Sc3AgAs2Se2 (P-4m2, tetragonal) was studied in HSE06, where its calculated minimum direct band gap equals 2.295 eV and its harmonic mean of the directional hole effective masses equals 1.022 mₑ.
LaK2RbCl6 (R3, rhombohedral) was studied in HSE06, where its calculated minimum direct band gap equals 6.761 eV.
Within HSE06, ZnBa3N2O (P4/mmm, tetragonal) is found to have a calculated minimum direct band gap of 1.334 eV.
Within HSE06, AlGaSc3N5 (R3m, rhombohedral) (-3% uniaxial strain along [0001]) is found to have a calculated minimum direct band gap of 3.755 eV.
Within HSEsol, Ga4AlPAs4 (R3m) (-0.75% biaxial strain in the (0001) plane) is found to have a calculated minimum direct band gap of 1.562 eV.
Within HSE06, HgMoO4 (C2/c) (-1.2% biaxial strain in the (100) plane) is found to have a calculated minimum direct band gap of 3.789 eV.
AuGaTe2 (P1) (-1% biaxial strain in the (001) plane) was studied in PBEsol+D3, where its calculated minimum direct band gap equals 0.836 eV.
Within LDA, tetragonal scheelite BiVO4 (I41/a) (+2% uniaxial strain along [001], other dimensions held) is found to have a calculated minimum direct band gap of 2.168 eV.
Within TM, AlBN2 (R3m) (at 3 GPa) is found to have a calculated minimum direct band gap of 3.923 eV.
Hg3Cd3Se2Te4 (Cm, monoclinic) (+2.4% uniaxial strain along [010]) was studied in HSE06, where its calculated minimum direct band gap equals 0.616 eV.
CuGaO2 (Pna21) was studied in B1WC, where its calculated minimum direct band gap equals 1.243 eV. In the lab, it shows a band gap of 1.47 eV (powder, diffuse reflectance absorption edge).
Within PBEsol, AuCuTlRbI4 (C2, monoclinic) is found to have a calculated minimum direct band gap of 2.295 eV.
LiBSiO4 (I-4, tetragonal) was studied in WC, where its calculated minimum direct band gap equals 7.038 eV.
MgCd2WO6 (R3) (at 10 GPa) was studied in HSE06, where its calculated minimum direct band gap equals 4.220 eV.
Within PBEsol+D3(BJ), AlIn3S6 (Cm, monoclinic) (+1.2% shear strain between [100] and [010]) (remark: doubtful: the cells may differ in a second way, such as a distortion that only some of them made, so their differences needn't come from the stated change) is found to have a calculated minimum direct band gap of 0.961 eV.
Within GW (G0W0 from HSE06), BeH2 (I-42d, tetragonal) is found to have a calculated minimum direct band gap of 9.054 eV.
Within r2SCAN50, Pb4SeTe3 (Cmmm, orthorhombic) is found to have a calculated minimum direct band gap of 2.512 eV.
LuAs2O4Cl (P4/mmm, tetragonal) was studied in HSE06, where its calculated minimum direct band gap equals 2.444 eV.
GaB2NP2 (P3m1, trigonal) was studied in rSCAN, where its calculated minimum direct band gap equals 1.316 eV.
Within DSH, Ba4As2HBr (R-3m, rhombohedral) (+3% biaxial strain in the (0001) plane) is found to have a calculated minimum direct band gap of 2.628 eV.
Cd3Mg2S2Te3 (Imm2, orthorhombic) was studied in HSE06, where its calculated minimum direct band gap equals 1.717 eV and its harmonic mean of the directional hole effective masses equals 0.503 mₑ.
IrPbKH6 (P3m1, trigonal) was studied in HSE06, where its calculated minimum direct band gap equals 3.144 eV.
Within QSGW, HfSeH2 (R3m, rhombohedral) (-0.75% biaxial strain in the (0001) plane) is found to have a calculated minimum direct band gap of 1.559 eV.
Within LDA, Ag2TeI6 (R-3, rhombohedral) is found to have a calculated minimum direct band gap of 1.258 eV.